Computed values

Cd1 Mg2 Tl1 (space group F-43m, cubic) by MS2 → cell volume per atom 23 Å³ per atom
cuprite (Cu2O) by r2SCAN+rVV10 → cell volume per atom 13 Å³ per atom; vs experimental value: volume = 12.96 Å³/atom (diffraction)
Re1 S2 Se2 Ti1 (space group P3m1, trigonal), at 1.5 GPa by PBE+D3(BJ) → a-axis lattice constant 3.301 angstrom, unit-cell edge length c 11.68 angstrom, mass density 6.873 g/cm3, mean distance to the closest neighbouring atom 2.436 angstrom, average Ti-site bond length (6 nearest neighbors) 2.468 angstrom
Cd1 Mg1 O3 Zn1 (space group P3m1, trigonal), +1% biaxial strain in the (11-20) plane by HSE06@PBE → theoretical minimum direct energy gap 2.613 eV